Simulation summary

## Sr2SBr2 (space group R-3m)
r2SCAN+D3(BJ) results
remark: without LO-TO splitting
highest optical phonon frequency at Γ: 233 1/cm

## Ca2PtO4 (space group Cmmm)
r²SCAN results
theoretical E_gap: 1.62 eV

## C (space group Fd-3m)
M06-HF results
theoretical E_gap: 10.36 eV
observed: band gap = 5.5 eV (diamond)

## stannite Cu2ZnGeS4 (space group I-42m), -0.5% biaxial strain in the (001) plane
HSE06 results
theoretical E_gap: 1.73 eV
observed: unstrained Cu2ZnGeS4 (stannite, I-42m): band gap = 2.25 eV (300 K, direct)

## Z-phase TaCrN (space group P4/nmm), +1% biaxial strain in the (100) plane, other dimensions held
PBEsol+DMFT results
maximum long-time d-shell magnetic moment in the paramagnetic phase: 0.129 μ_B
largest unscreened (instantaneous) d-shell local moment: 1.885 μ_B
quasiparticle mass enhancement: 1.206

## MnSiO3 (space group R-3)
r²SCAN results
remark: without LO-TO splitting
highest optical phonon frequency at Γ: 792 1/cm

## TiO2(B), -0.5% uniaxial strain along [010]
HSE06 results
theoretical E_gap: 4.40 eV
observed: TiO2 (TiO2 (B), C2/m): band gap = 3.0 eV (n-type)

## NbGeAs (space group P4/nmm)
HISS+SOC results
theoretical E_gap: 0.00 eV